DFT results

| Formula | Space group | Case | Functional | Remark | Computed E$_{gap}$ [eV] | measured |
|---|---|---|---|---|---|---|
| Ti$_{2}$Ge | P6$_{3}$/mmc | on the lattice of Ti2Sn | LDA | - | 0.00 | - |
| ordered MgAuAl$_{0.25}$Ga$_{0.75}$ | P$\bar{4}$3m | - | HSE06 | - | 0.00 | - |
| c-BAs | - | - | HSE06 | - | 1.82 | band gap 1.82 eV (cubic (zinc blende), single crystal, 300 K, UV-visible absorption) |
| CaAuSi2 | P63/mmc | - | HSE06 | - | 0.00 | - |
| AlSiCN | P3m1 | +3% biaxial strain in the (11-20) plane, other dimensions held | HSE06 | - | 4.12 | - |
| ZrPdGeSi | Pmn2$_{1}$ | - | HSE06 | - | 0.00 | - |
| InGeSbS | P3m1 | on the lattice of InGeAsS | HSE06+D3(BJ) | - | 0.49 | - |
| full-Heusler TaFe$_{2}$Al | Fm$\bar{3}$m | +1.6% biaxial strain in the (110) plane | MS2 | - | 0.81 | - |
| NbZrTa$_{2}$Si$_{2}$ | I4mm | - | rVV10 | - | 0.00 | - |
| Sc$_{2}$O$_{2}$Se | P$\bar{3}$m1 | -1% uniaxial strain along [0001] | HSE06 | - | 2.23 | - |
| Hg3In3As2PSe3 | Cm | +4.5% biaxial strain in the (010) plane, other dimensions held | HSE06 | - | 0.00 | - |
| ordered PdAl$_{0.5}$Ga$_{0.5}$ | P4/mmm | - | HSE12 | - | 0.00 | - |
| InS | Pnnm | +1% biaxial strain in the (100) plane, other dimensions held | r²SCAN+rVV10 | - | 1.42 | unstrained InS (β, orthorhombic, Pnnm): band gap 2.07 eV (indirect) |
| TiCu2Al | Fm-3m | +2% biaxial strain in the (110) plane, other dimensions held | r2SCAN | - | 0.00 | - |
| Ruddlesden-Popper Ba2SnO4 | I4/mmm | - | PBEsol | - | 2.75 | - |
| TaB | Cmcm | - | PBEsol+SOC | - | 0.00 | band gap 0 eV (a metal, no gap) |
| ordered Ba$_{0.5}$Ca$_{0.5}$As | P$\bar{6}$m2 | +1% uniaxial strain along [1-100] | HSE06 | - | 0.53 | - |
| two-layer pseudowollastonite (CaSiO3) | C2/c | +2.4% uniaxial strain along [001] | r2SCAN | - | 5.39 | - |
| In$_{5}$Al$_{2}$Sb$_{7}$ | I$\bar{4}$m2 | - | r²SCAN0 | - | 1.56 | - |
| Sr2Cu | I4/mcm | on the lattice of Sr2Au | OFR2 | - | 0.00 | - |
| ordered GaP$_{0.125}$As$_{0.375}$Sb$_{0.5}$ | R3m | - | HISS+SOC | doubtful: so small a gap may close between the k-points | 0.04 | - |
| cotunnite-type PbBr2 | Pnma | at 4 GPa | TPSS | - | 3.21 | PbBr2 (Pnma) at ambient pressure: band gap 4.23 eV (from exciton spectrum) |
| galena (PbS) | Fm-3m | -0.5% uniaxial strain along [110] | HSE06 | - | 0.82 | unstrained PbS (Fm-3m): band gap 0.42 eV (300 K) |
| ilmenite-type MgTiO$_{3}$ | - | +1% biaxial strain in the (11-20) plane | PBEsol+U | - | 4.04 | unstrained MgTiO3 (R-3): band gap 3.7 eV (298 K) |